{"formula": "monoclinic barium strontium titanium oxide (Ba₂SrTi₃O₉)", "sg": "Pm, No. 6", "xc": "PBEsol", "formation energy [eV per atom]": -3.20}
{"formula": "monoclinic HfSiO₄", "sg": "P2, No. 3", "xc": "BLYP", "remark": "doubtful: it includes the strain energy of another functional's geometry", "formation energy [eV per atom]": -3.19, "experiment": "HfSiO4 (I41/amd): formation enthalpy = -2050 kJ/mol (powder, 298 K, drop solution calorimetry)"}
{"formula": "zinc-blende GaP", "xc": "PBEsol", "formation energy [eV per atom]": -0.41, "experiment": "formation enthalpy = -101 kJ/mol"}
{"formula": "orthorhombic TlAsI₄", "sg": "Cmmm, No. 65", "xc": "PBE", "remark": "doubtful: it includes the strain energy of another functional's geometry", "formation energy [eV per atom]": -0.40}
{"formula": "Ti2NbN3", "sg": "P-3m1", "xc": "PBE", "formation energy [eV per atom]": -1.47}
{"formula": "NbWSe4", "sg": "P-6m2", "xc": "r²SCAN+rVV10", "remark": "doubtful: it includes the strain energy of another functional's geometry", "formation energy [eV per atom]": -0.75}
{"formula": "orthorhombic Sn₂HfSiO₈", "sg": "Cmm2, No. 35", "xc": "LDA", "remark": "doubtful: it includes the strain energy of another functional's geometry", "formation energy [eV per atom]": -2.65}
{"formula": "BaPbSn2O6", "sg": "P4/mmm", "xc": "PBEsol", "formation energy [eV per atom]": -1.90}
{"formula": "trigonal TiSi₃O₈", "sg": "P3m1, No. 156", "xc": "RPBE", "remark": "doubtful: it includes the strain energy of another functional's geometry", "formation energy [eV per atom]": -2.65}
{"formula": "GaAl2N2As", "sg": "P3m1", "xc": "PET-OMat-S (machine-learned potential)", "formation energy [eV per atom]": -0.63}
{"formula": "In2PSb", "sg": "P3m1", "xc": "LDA", "remark": "doubtful: it includes the strain energy of another functional's geometry", "formation energy [eV per atom]": -0.06}
{"formula": "rhombohedral Ni-Hg-Sn compound Ni₆HgSn", "sg": "R-3m, No. 166", "xc": "LDA", "remark": "doubtful: it includes the strain energy of another functional's geometry", "formation energy [eV per atom]": 0.01}
{"formula": "tetragonal titanium manganese iridium carbide (TiMn₂Ir₅C₂)", "sg": "P4/mbm, No. 127", "xc": "PBE", "formation energy [eV per atom]": 0.18}
{"formula": "rhombohedral copper titanium oxide (CuTiO₂)", "sg": "R-3m, No. 166", "xc": "WC", "formation energy [eV per atom]": -2.08}
{"formula": "triclinic beryllium zinc cadmium sulfide (Be₂ZnCd₃S₆)", "sg": "P1, No. 1", "xc": "SevenNet-0+D3(BJ) (machine-learned potential)", "formation energy [eV per atom]": -0.82}
{"formula": "tetragonal Mo-Co-Ni compound MoCoNi", "sg": "I4mm, No. 107", "xc": "PBE", "formation energy [eV per atom]": 0.06}